First-principles data

baddeleyite-type TaNO by HSE06 => calculated smallest direct gap 3.331 eV; vs measured: smallest direct gap = 2.67 eV (powder, optical)
3R-WS2 in R3m by HSEsol => calculated smallest direct gap 2.210 eV; vs measured: smallest direct gap = 2.06 eV (3R, 77 K, A exciton transition energy, exciton binding not added)
ordered Sn0.75Si0.25Se2 in No. 164, under biaxial strain of -2.25% in the (0001) plane by HSE06@PBE => calculated smallest direct gap 1.254 eV
AgP2BiSe6, freestanding sheet, both in-plane lattice constants changed by +1.5% by PW91 => calculated smallest direct gap 1.489 eV
ordered Sn0.5Ge0.5Te in No. 160 by SCAN => calculated smallest direct gap 0.315 eV
rock-salt AgCl in No. 225, under biaxial strain of -3% in the (111) plane by GW (G0W0 from PBE) => calculated smallest direct gap 4.458 eV; vs measured: unstrained AgCl (Fm-3m): smallest direct gap = 5.15 eV (single crystal, direct transition at zone centre)
Cu8O2SeS in No. 216 by PBEsol => calculated smallest direct gap 1.179 eV
rock-salt BaSe in No. 225 by GW (G0W0 from PBE) => calculated smallest direct gap 3.462 eV; vs measured: smallest direct gap = 3.66 eV (NaCl structure, 2 K, at X)